Computed values

With PBEsol, we obtain for CoNi7Si3Ge [Pm] a formation energy of -0.56 eV/atom.
In the lab, HfSiO4 (I41/amd) shows a formation enthalpy of -2050 kJ/mol (powder, 298 K, drop solution calorimetry). Calculations on HfSiO4 [No. 3] with MACE-MPA-0 (machine-learned potential) yield a formation energy of -3.18 eV/atom.